First-principles data

Formula & Space group & Case & Method & Atomic volume [Å³/atom] & lab value \\
\hline
U$_2$O$_2$Te & I4/mmm & - & r2SCAN & 20.5 & - \\
Sr3AlGe2 & Pnma & - & r2SCAN & 30.4 & - \\
In$_2$GeTe$_4$ & I$\bar{4}$ & - & HSEsol & 35.5 & - \\
WY$_3$O$_7$ & C222$_1$ & - & r2SCAN & 13.0 & - \\
TiSi & P63/mmc & - & r2SCAN & 16.6 & - \\
Al$_9$La$_3$Li$_2$ & Immm & - & r2SCAN & 21.3 & - \\
LaCa$_7$F$_{16}$ & Fm$\bar{3}$m & - & PBE0 & 14.1 & - \\
NiCoZr & Imma & - & r2SCAN & 13.8 & - \\
In$_2$Zn$_2$S$_5$ & R3m & - & r2SCAN+rVV10 & 21.8 & volume 22.00 Å³/atom (diffraction) \\
Zr$_2$Sb & I4/mmm & - & r2SCAN+rVV10 & 22.5 & - \\
Cu$_2$IrHf$_3$ & P$\bar{3}$m1 & - & r2SCAN & 16.9 & - \\
Al$_{16}$Ag$_{15}$NaSe$_8$S$_{24}$ & P1 & - & r2SCANh & 22.1 & - \\
TiHf$_7$Zn$_{16}$O$_{32}$ & C2/m & - & r2SCANh & 12.5 & - \\
Ca6Si2O & P21/c & - & r2SCAN & 24.9 & - \\
TiZn$_{16}$Si$_7$O$_{32}$ & I$\bar{4}$ & - & r2SCANh & 11.4 & - \\
Cu2InAlTe4 & I-4 & - & r2SCAN+rVV10 & 28.4 & - \\
WHfO$_4$ & Cmmm & - & r2SCAN+rVV10 & 12.0 & - \\
Ga$_3$Co$_2$Ti$_3$ & P$\bar{4}$m2 & - & r2SCAN & 14.1 & - \\
Gd$_2$Te$_5$ & Cmcm & - & vdW-DF-cx & 29.1 & - \\
YAG (Y3Al5O12) & Ia-3d & - & PBEsol & 10.8 & volume 10.77 Å³/atom (293 K, diffraction) \\
Y2Bi2O & C2/m & - & r2SCAN+rVV10 & 25.6 & - \\
Zr$_{32}$ON$_{40}$ & C2/m & nonmagnetic calculation & r2SCAN & 13.1 & - \\
Pd$_6$B & C2/c & - & r2SCAN & 14.0 & - \\
V$_3$K$_3$O$_8$ & P$\bar{3}$m1 & - & r2SCAN+rVV10 & 14.2 & - \\
MgNbN2 & I41/amd & - & r2SCAN & 10.2 & - \\
Zn$_2$GeSiP$_4$ & I$\bar{4}$ & - & HSE06 & 19.6 & - \\
Ga$_{16}$ReZr$_{31}$ & Fmm2 & - & r2SCAN & 20.1 & - \\
SnAgLa$_3$S$_7$ & P6$_3$ & - & r2SCAN+rVV10 & 23.6 & - \\
La2Ru & R-3m & no spin & r2SCAN & 31.2 & - \\
IrFe$_3$Ti$_2$ & P6$_3$/mmc & - & r2SCAN & 13.9 & - \\
Al$_6$C$_3$N$_2$ & R$\bar{3}$m & - & HSE06 & 10.8 & volume 11.08 Å³/atom (diffraction) \\
Eu3In & P63/mmc & - & r2SCAN+rVV10 & 32.4 & - \\